Simulation summary

At the r2SCAN meta-GGA level, a neutral Ga interstitial in LaPd2Ga3 (P6/mmm) (36-atom cell, from the pure elements) (remark: doubtful: it includes the strain energy of another functional's geometry) shows a formation energy of 1.78 eV.
According to DFT-LDA, the (1 1 0) surface plane of B2 cobalt monoaluminide (5.9-Å-thick slab) has a mean distance to the nearest neighbour of 2.388 Å, a distance between the film's outermost nuclei of 4.128 Å and a shortest distance between two atoms of 2.352 Å.
According to PET-OMat-S (machine-learned potential), a neutral iron-on-nickel antisite in Fe6NiPt (Fm-3m) (32 atoms per supercell, pure elements as reference) has a formation energy of 0.50 eV.
According to PET-OMAD-S (machine-learned potential), N2TaZr (P-6m2) has a volume of 11.0 Å³ per atom.
According to DFT (PBEsol), N2NbV (P-6m2) has a lattice constant a of 2.836 Å, a lattice constant c of 5.482 Å, a density of 7.472 g/cm³, a mean distance to the nearest neighbour of 2.108 Å and a shortest distance between two atoms of 2.080 Å.
At the DFT (PBEsol) level, the (100) surface of In4AlSb5 (Imm2) (6.9 Å film) shows an ionization potential of 4.70 eV.
At the WC level, a neutral zinc-on-selenium antisite (site 3 of 3) in Se3TeZn4 (R3m) (32 atoms per supercell, pure elements as reference) (remark: doubtful: it includes the strain energy of another functional's geometry) shows a formation energy of 4.38 eV.
At the DFT-LDA level, Bi3SbTe6 (Cm) (remark: doubtful: the gap is so narrow that the bands may be inverted) shows a hole mass (harmonic mean over directions) of 0.140 m_e.
According to Stillinger-Weber (force field), Cd3S2Se2Zn (Cm) has a volume of 24.9 Å³ per atom.
According to r2SCAN meta-GGA, a neutral magnesium interstitial in Mg2N4SiSn (Pc) (32 atoms per supercell, pure elements as reference) has a formation energy of 3.47 eV.
Experimentally, MgNi2Sn (Fm-3m) has a volume of 14.17 Å³/atom (diffraction). At the SevenNet-0 (machine-learned potential) level, Heusler MgNi2Sn shows a volume of 14.6 Å³ per atom.
In the lab, Si0.5Ge0.5 (alloy, amorphous) shows an optical gap of 1.43 eV (film, hydrogenated a-Si,Ge:H, about 50 at.% Ge, magnetron sputtered, Tauc plot). At the r2SCAN+rVV10 level, GeSi (P-3m1) shows a calculated widest gap near the Fermi level of 0.476 eV and a calculated gap between filled and empty levels of 0.476 eV.